Simulation summary

Pt3Lu4N4 [P-43m, #215]; r2SCAN+rVV10; volume: 15.4 Å³/atom
actinium sesquioxide (Ac2O3) [C2/m, #12]; PBEsol; volume: 17.9 Å³/atom [measured: Ac2O3 (P-3m1): volume 18.16 Å³/atom (diffraction)]
Rb3O [C2/m, #12]; optB86b-vdW; volume: 45.9 Å³/atom
Ni3MgGe2 [P6/mmm, #191]; r2SCAN; volume: 13.8 Å³/atom
GaV3B8 [P-6m2, #187]; PBEsol; volume: 8.4 Å³/atom
ZnCdSiSe4 [P222, #16]; r2SCANh; volume: 25.4 Å³/atom
tetragonal barium metatitanate; r2SCAN+rVV10; volume: 12.8 Å³/atom [measured: volume 12.85 Å³/atom (diffraction)]
Pt2BaP [I41/amd, #141]; r2SCAN+rVV10; volume: 25.9 Å³/atom